Simulation summary

GGA-PBE run on Na2BeF4 [P-3m1] finished: heat of formation = -2.96 eV per atom
r²SCAN+rVV10 run on MgCrN2 [I-42d] finished: heat of formation = -0.82 eV per atom
GGA-PBE run on cubic cesium tetrafluoroborate [F-43m] finished: heat of formation = -3.02 eV per atom [experimental value: CsBF4 (Pnma): formation enthalpy = -1888 kJ/mol (298.15 K, National Bureau of Standards critical evaluation of thermochemical measurements)]
r²SCAN+U run on cubic thallium cobalt trichloride [Pm-3m] finished: heat of formation = -1.10 eV per atom
r²SCANh run on SrBiO2I [Cmcm] finished: heat of formation = -2.01 eV per atom
r²SCAN+rVV10 run on Li4TiS4 [I-42m] finished: heat of formation = -1.49 eV per atom
r²SCAN run on rhombohedral B2 Be3 O9 Sc2 [R3] finished: heat of formation = -3.03 eV per atom
HSE run on B2PS [P-3m1] finished: heat of formation = -0.41 eV per atom
r²SCAN+U run on orthorhombic F5 K1 V2 [Imm2] finished: heat of formation = -2.80 eV per atom
GGA-PBEsol run on tetragonal Mg3 Os1 Sm2 [P4/mmm] finished: heat of formation = -0.06 eV per atom
r²SCAN run on Y2Mg3N4 [P3m1] finished: heat of formation = -1.32 eV per atom
r²SCAN run on CoMnSe2 [Cm] finished: heat of formation = -0.56 eV per atom
GGA-PBE run on MgHfCu [P4/nmm] finished: heat of formation = -0.14 eV per atom
PBE+U run on triclinic Fe1 O6 Os1 Sr2 [P-1] finished: heat of formation = -2.21 eV per atom
r²SCAN+D4 run on orthorhombic Br1 Lu1 S1 [Pmmn] finished: heat of formation = -2.24 eV per atom
r²SCAN run on rhombohedral As1 Bi1 Eu2 [R-3m] finished: heat of formation = -1.14 eV per atom
r²SCAN run on cubic Fe4 Hf1 Y1 [F-43m] finished: heat of formation = -0.08 eV per atom
r²SCAN+D3 run on monoclinic CaBr2·2H2O [C2/m] finished: heat of formation = -1.51 eV per atom
r²SCAN run on hexagonal Os1 Pd1 Re6 [P-6m2] finished: heat of formation = -0.05 eV per atom
r²SCAN run on rhombohedral C1 N1 Ta1 V1 [R3m] finished: heat of formation = -0.88 eV per atom
GGA-PBE run on Sc2ZrCu2Si3 [Cmcm] finished: heat of formation = -0.69 eV per atom
HSE run on rhombohedral calcium zirconate [R-3c] finished: heat of formation = -3.39 eV per atom [experimental value: CaZrO3 (Pnma): formation enthalpy = -1765.2 kJ/mol (298 K)]
r²SCAN run on orthorhombic osmium tetraphosphide [C2221] finished: heat of formation = -0.43 eV per atom
r²SCAN run on Mg2Mn2NiAs3 [P63/mmc] finished: heat of formation = -0.48 eV per atom